LiSnCl3 (No. 1) was studied in DFT-PBEsol, where its volume equals 27.4 Å³/atom.
C12H4I4O2S4 (No. 2) was studied in r²SCAN+D3(BJ), where its volume equals 16.9 Å³/atom. When C12H4I4O2S4 (P-1) is measured, the volume is 17.76 Å³/atom (300 K, diffraction).